TaTiTbN4 [Pnma, No. 62] | r²SCAN | ρ 9.11 g cm⁻³ | E_compound − E_competing phases 33 meV per atom
SnCrSeO4 [R-3m, No. 166] | r2SCAN+U+rVV10 | heat of formation -1.47 eV/atom
PtMo3P5 [Pnma, No. 62], no spin | r2SCAN+rVV10 | V/N 16.0 Å3/atom
CuMoO4 [C2/c] | r2SCAN+U | V/N 16.6 Å3/atom; vs observed: CuMoO4 (P-1): volume 11.13 Å³/atom (diffraction)
AlP3O6F6 [R-3c, No. 167] | HSE06 | calculated direct gap E_g^dir 7.93 eV
AgLaSb2O5 [P-1, No. 2] | r2SCAN+rVV10 | magnetization M 0.00 Bohr magnetons per atom
cubic MnBaO3 | r2SCAN+U | calculated bandgap 0.62 eV
VMg3O4 [R-3m, No. 166] | r²SCAN | bulk modulus 172 GPa
NiZr3Sc3Sb2 [P-62m, No. 189] | PBEsol | rigidity modulus 53 GPa | E 135 GPa
GeMoSe5 [P-1] | r2SCAN+rVV10 | calculated bandgap 0.52 eV
HgMg6O8 [Fm-3m, No. 225] | r²SCAN | magnetization M 0.00 Bohr magnetons per atom
W2Ge [P21/m] | r²SCAN | ρ 13.31 g cm⁻³ | E_compound − E_competing phases 102 meV per atom | cohesive energy E_c 6.50 eV/atom | DOS at E_F 0.32 per eV per atom
SrSi6 [Cmcm, No. 63] | r²SCAN | ρ 3.16 g cm⁻³ | E_compound − E_competing phases 107 meV per atom | cohesive energy E_c 4.33 eV/atom | DOS at E_F 0.24 per eV per atom
Ta2VO6 [Pbcn] | r²SCAN | magnetization M 0.00 Bohr magnetons per atom
TiAlNS2 [Pmmn, No. 59] | r2SCAN+rVV10 | ρ 2.85 g cm⁻³ | E_compound − E_competing phases 185 meV per atom | cohesive energy E_c 5.32 eV/atom | DOS at E_F 0.11 per eV per atom
NbSrN2 [Pmmn, No. 59] | r²SCAN | ρ 5.72 g cm⁻³ | cohesive energy E_c 5.67 eV/atom | DOS at E_F 0.30 per eV per atom